Simulation summary

According to PBEsol, Ta2TiSi2C5 (space group P3m1) (-4.5% biaxial strain in the (11-20) plane) has a cell volume per atom of 12 A^3/atom.

At the r2SCAN level, Al3NP2 (space group P3m1, no. 156) shows a cell volume per atom of 17 A^3/atom.

According to PBEsol, CdAs2 (space group I4122, no. 98) has a cell volume per atom of 25 A^3/atom.

At the mBEEF level, Sb (space group I4/mmm) shows a cell volume per atom of 26 A^3/atom. Experimentally, Sb (R-3m) has a volume of 30.14 Å³/atom (diffraction).